Calculated properties

According to DFT-PBEsol, Co3Cu3Al2 in Amm2, no. 38 ((001)-plane biaxial strain: +1.5%) has a V/N of 11.5 Å^3/atom.
According to DFT-PBEsol, LaCu2Ga in P6_3/mmc, no. 194 has an E_f of -0.32 eV per atom.
At the HSE12s level, CrHfCN in I-4m2, no. 119 shows a computed bandgap energy of 0.00 eV.
At the DFT (LDA) level, TaNiGa in P-62m, no. 189 shows an electronic DOS in a window of about ±0.2 eV centered on the Fermi energy of 0.487 states/eV per atom.
At the CAM-B3LYP level, Lu2NbVO8 in C2, no. 5 (under 4.5 GPa) shows a computed smallest direct gap of 7.287 eV and a median optical excitation energy of 12.57 eV.
At the DFT-r2SCAN level, WTi2IrO8 in Cmm2 (at 10 GPa) shows a lattice constant a of 6.547 Å, a lattice parameter b of 6.575 Å, a unit-cell edge length c of 5.820 Å, a calculated density of 7.951 g cm⁻³, a mean nearest-neighbour (NN) spacing of 1.925 Å and a distance from titanium to the closest atom in its first coordination shell of 1.873 Å.
According to DFT-HSE06, SrBr2 (strontium dibromide) in P6_3/mmc, no. 194 has a computed bandgap energy of 3.96 eV.
According to DFT-r2SCAN, MgCd3Se2Te2 in Cmm2 (remark: doubtful) has a 589 nm extinction coefficient of 0.247.
At the DFT-r2SCAN level, Sr2Ca3Ni2 in C2/m shows a Debye temperature (elastic) of 201.3 K.
At the r²SCANh level, In4Ga2Sb3As3 in P-4m2, no. 115 shows a computed smallest direct gap of 0.375 eV.
According to DFT-PBEsol, Y2PdMn3Sn4 in P-4m2, no. 115 (in the unit cell of Y2PdMn3Ga4) has an electronic DOS in a window of about ±0.2 eV centered on the Fermi energy of 1.272 states/eV per atom, an electron spin polarization in an energy window around EF of -50.40 % and a maximum local spin moment of 2.864 μ_B.
According to DFT-PBEsol, BiO2 (dibismuth tetroxide) in C2/c, no. 15 ((100)-plane biaxial strain: -1.5%) has a V/N of 13.9 Å^3/atom. Experiment gives unstrained BiO2 (C2/c) a volume of 13.98 Å³/atom (diffraction).